First-principles data

We ran PET-OMAD-S (machine-learned potential) on MoSiC₂ [R3m] and found that its bulk modulus is 215 GPa. When B3 beryllium telluride (+1.5% uniaxial strain along [001], other dimensions held) is calculated with TM, the energy relative to the unstrained cell is 1.540 meV/atom and the uniaxial stress, positive in tension is 1.498 GPa. When baddeleyite-type hafnium(IV) oxide (+1% uniaxial strain along [001]) is calculated with r2SCAN, the energy relative to the unstrained cell is 0.665 meV/atom and the uniaxial stress, positive in tension is 2.240 GPa. When Ca₂Cu₄SeS₃ [Cm] is calculated with SevenNet-l3i5+D3(BJ) (machine-learned potential), the lowest optical phonon at the zone centre (negative if imaginary) is 55.84 cm⁻¹. When Cs₂PbCl₂At₂ [I4/mmm] (at 6 GPa) is calculated with PBEsol, the volume is 35 Å³/atom. When Mo₂Ge [P4/nmm] (on the lattice of Ti2Ge) is calculated with WC, the density of states within about 0.2 eV of the Fermi level is 0.838 states/eV per atom. When Sc3Pt2 [P-3m1] is calculated with PBEsol, the density of states within about 0.2 eV of the Fermi level is 0.533 states/eV per atom, the shear modulus (Hill average) is 47.40 GPa, the Young's modulus (Hill average) is 125.5 GPa, the elastic constant C11 is 175.5 GPa, the elastic constant C12 is 86.17 GPa and the elastic constant C13 is 90.87 GPa. When CsNaTiO3 [Cmcm] is calculated with HSE06, the lattice constant a is 6.010 Å, the lattice constant b is 11.38 Å, the lattice constant c is 5.605 Å, the density is 4.363 g/cm³, the mean distance to the nearest neighbour is 2.115 Å and the mean distance from Cs to its 22 nearest neighbours is 3.459 Å. Experimentally, it has a = 6.014 Å (powder, Guinier-Simon X-ray diffraction, on the paper's own axes). We ran r2SCAN on Ba2TaSnO6 [P4/mmm] (-1.5% uniaxial strain along [110]) and found that its lattice constant a is 4.133 Å, its lattice constant c is 8.446 Å, its density is 7.717 g/cm³, its mean distance to the nearest neighbour is 2.201 Å, its shortest distance from Sn to its first shell of neighbours is 2.066 Å and its longest distance from Sn to its first shell of neighbours is 2.261 Å. When BaSrBiF [P4/nmm] (on the lattice of BaCaBiF) is calculated with PBEsol (remark: without LO-TO splitting), the top optical phonon is 214 cm-1. When Hf₅Hg [P4/mmm] is calculated with LDA, the lowest optical phonon at the zone centre (negative if imaginary) is 57.67 cm⁻¹. When Sr3Sc2O5S [P4/mmm] (+1.5% biaxial strain in the (001) plane) is calculated with r2SCAN, the energy relative to the unstrained cell is 5.363 meV/atom and the mean in-plane stress, positive in tension is 3.471 GPa. We ran r2SCAN on B₅N₂PAs₂ [Cm] and found that its hole mass (harmonic mean over directions) is 0.292 m_e. We ran HSE06 on Au3NbSe3Te [R3m] and found that its theoretical band gap is 1.3 eV. When Zn2Sn2S3Se [Cm] is calculated with N12, the hole mass (harmonic mean over directions) is 0.912 m_e. When chalcopyrite CuBS₂ is calculated with LDA, the energy of formation is -0.5 eV/atom. We ran PBEsol on InAl₃P₄ [P4̄m2] (remark: without LO-TO splitting) and found that its top optical phonon is 450 cm-1. When Sr₂GaNbO₆ [I4/m] is calculated with DD-RSH-CAM, the theoretical smallest direct gap is 6.139 eV. Experimentally, it has a band gap of 3.8 eV (powder, diffuse reflectance). When Cu2ZnIn2Se4S [Cm] is calculated with PBEsol, the theoretical band gap is 0.0 eV. When Ca₂C₄N₄SeS₃ [P1] is calculated with MACE-MPA-0+D3(BJ) (machine-learned potential), the bulk modulus is 28 GPa. We ran SevenNet-0 (machine-learned potential) on Na₂AcScSe₄ [P2/m] and found that its volume is 28 Å³/atom. When SiSbSe₃ [R3̄] is calculated with rVV10 (remark: without LO-TO splitting), the top optical phonon is 510 cm-1. When AgAlSnSe4 [I-4] is calculated with r2SCAN, the static permittivity is 10. We ran vdW-DF-cx on TiNiPtAl [F4̄3m] (at 8 GPa) and found that its volume is 13 Å³/atom.